Simulation summary

gadolinium aluminum oxide (Gd3AlO) (P-4m2, no. 115), at 1.5 GPa by PBEsol → average volume per atom 20.8 Å^3/atom
intermetallic W8Pt (I4/mmm, no. 139) by rMS-RPBEl → average volume per atom 15.8 Å^3/atom
PbSn5Se6 (C2/m) by r²SCAN → average volume per atom 27.6 Å^3/atom
Ir5Pt3 (I-4m2) by r²SCAN → average volume per atom 14.7 Å^3/atom
intermetallic TiNi5Cu2 (I4/mmm, no. 139), ε_biax = +1.6% in the (001) plane by r2SCAN+rVV10 → average volume per atom 11.1 Å^3/atom
copper cadmium hafnium selenide (Cu2CdHfSe4) (I-42m, no. 121), under uniaxial strain of +1% in the [001] direction by r²SCAN → average volume per atom 24.4 Å^3/atom
CBrN (Pmmn, no. 59), ε_biax = +1.6% in the (010) plane by PET-OMat-S+D3(BJ) (machine-learned potential) → average volume per atom 22.4 Å^3/atom
WO2 (R3m) by r2SCAN+D3(BJ) → average volume per atom 11.4 Å^3/atom; vs observed: WO2 (P21/c): volume 11.09 Å³/atom (diffraction)
intermetallic Hf3Fe2Ni (P4/mmm, no. 123) by PET-OMat-S (machine-learned potential) → average volume per atom 15.6 Å^3/atom
strontium platinum gallium silicide (SrPtGa2Si) (I4mm, no. 107), at 2.5 GPa by PET-MAD-S 1.6 (machine-learned potential) → average volume per atom 19.2 Å^3/atom
CS2 (carbon disulphide) (P42/mnm, no. 136), at 2 GPa by r2SCAN+D3(BJ) → average volume per atom 22.2 Å^3/atom
Ga4AgCuAs2Te4 (C222, no. 21) by PET-MAD-S 1.6 (machine-learned potential) → average volume per atom 26.9 Å^3/atom